Computed values

Sr2CuPdCl8 (Fmmm, no. 69) by HSE06 hybrid DFT (remark: not the ground state; doubtful: two programs disagree under PBEsol) => magnetization M 0.08 μ_B/atom
AgMnAlTe3 (P1, no. 1) by GGA-PBEsol => magnetization M 0.00 μ_B/atom
Rb2MnI4 (I4/mmm, no. 139), (001) in-plane biaxial strain of -2.25%, no out-of-plane cell relaxation by DFT-LDA => magnetization M 0.00 μ_B/atom
RbCoF6 (R-3m) by SCAN+rVV10 => magnetization M 0.25 μ_B/atom
FeRhCoSi (F-43m, no. 216), -1% strain applied along the [001] axis by r2SCAN+rVV10 => magnetization M 1.39 μ_B/atom
ScMnAsO (P4/nmm, no. 129), (001) in-plane biaxial strain of +1%, no out-of-plane cell relaxation by r2SCAN+rVV10 => magnetization M 0.89 μ_B/atom
FeNi5 (P-62m, no. 189) by DFT-LDA => magnetization M 0.90 μ_B/atom
VMn3Ga2C2 (P3m1, no. 156) by OFR2 => magnetization M 0.90 μ_B/atom
Fe2Rh4SnPb (Cmmm, no. 65) by GAM => magnetization M 1.01 μ_B/atom
isoferroplatinum (FePt3) by r2SCAN+SOC (remark: not the ground state) => magnetization M 1.16 μ_B/atom; vs measured: Fe0.25Pt0.75 (alloy, Fm-3m): saturation moment per atom = 0.94 μB (4.2 K, magnetization)
Co2Fe3 (C2/m, no. 12), (001) in-plane biaxial strain of +2.4%, no out-of-plane cell relaxation by N12 => magnetization M 2.20 μ_B/atom
D022 VPt3 (I4/mmm, no. 139), +0.75% strain applied along the [110] axis by optB88-vdW => magnetization M 0.15 μ_B/atom; vs measured: unstrained VPt3 (I4/mmm): saturation moment per atom = 0.025 μB (4.2 K, high-field magnetization to 150 kOe)
Hf2Cu3Ga (R-3m, no. 166) by r2SCAN+D3(BJ)-ATM => magnetization M 0.34 μ_B/atom
CoNiCu4 (P2/m, no. 10) by r2SCAN meta-GGA => magnetization M 0.38 μ_B/atom
HfMoNi2Ge4 (P4mm, no. 99) by r2SCAN+rVV10 => magnetization M 0.11 μ_B/atom
CePtIn3 (I4mm, no. 107) by HSEsol => magnetization M 0.21 μ_B/atom
BaMn2Bi2 (I4/mmm, no. 139), external pressure of 0.5 GPa by PBEsol+SOC => magnetization M 0.00 μ_B/atom
RhO2F6 (P-1), at 4 GPa by HSE06+D3(BJ) => magnetization M 0.11 μ_B/atom
LiRuBr6 (R-3, no. 148) by MS2 (remark: not the ground state) => magnetization M 0.37 μ_B/atom
ReWSe2Te2 (P3m1, no. 156) by SCAN => magnetization M 0.16 μ_B/atom
Cu2SiO4 (I-42d, no. 122), +1.6% biaxial strain parallel to (001) by HSE03 => magnetization M 0.29 μ_B/atom
D019 WCo3 (P63/mmc), +3% biaxial strain in the (10-10) plane, other dimensions held by HSE06 hybrid DFT (remark: doubtful: this method may have relaxed the cell to another structure than the given one) => magnetization M 1.30 μ_B/atom
Ti3CrN4 (Pm-3m, no. 221) by BEEF-vdW => magnetization M 0.30 μ_B/atom
Ag3PdNi (P2/m, no. 10) by r2SCAN meta-GGA => magnetization M 0.14 μ_B/atom
La2CrMoO8 (C2, no. 5), +3% strain applied along the [001] axis by r2SCAN meta-GGA => magnetization M 0.17 μ_B/atom
D03 Fe3Si, -1.6% strain applied along the [001] axis by DFT-LDA => magnetization M 0.98 μ_B/atom; vs measured: unstrained Fe3Si (D0_3 (AlFe3 type), Fm-3m): saturation moment per atom = 1.21 μB (6.5 K)
CaOsO4 (I41/a, no. 88) by HSE06 hybrid DFT => magnetization M 0.00 μ_B/atom
hexagonal InFeO3 (P63/mmc), at 3 GPa by optPBE-vdW (remark: not the ground state) => magnetization M 0.54 μ_B/atom
ZrNi2Sn (Fm-3m, no. 225), lattice fixed to that of NbNi2Sn by DFT-LDA => magnetization M 0.00 μ_B/atom
Co2Ni3Ag (P4/mmm, no. 123), +1.5% biaxial strain parallel to (001) by HSE06 hybrid DFT (remark: doubtful: the cell isn't fully relaxed) => magnetization M 1.12 μ_B/atom
Fe2Co2Ni3Pt (Fmmm, no. 69) by r2SCAN meta-GGA => magnetization M 1.49 μ_B/atom
Co2Ag3 (R-3m, no. 166) by GGA-PBEsol => magnetization M 0.69 μ_B/atom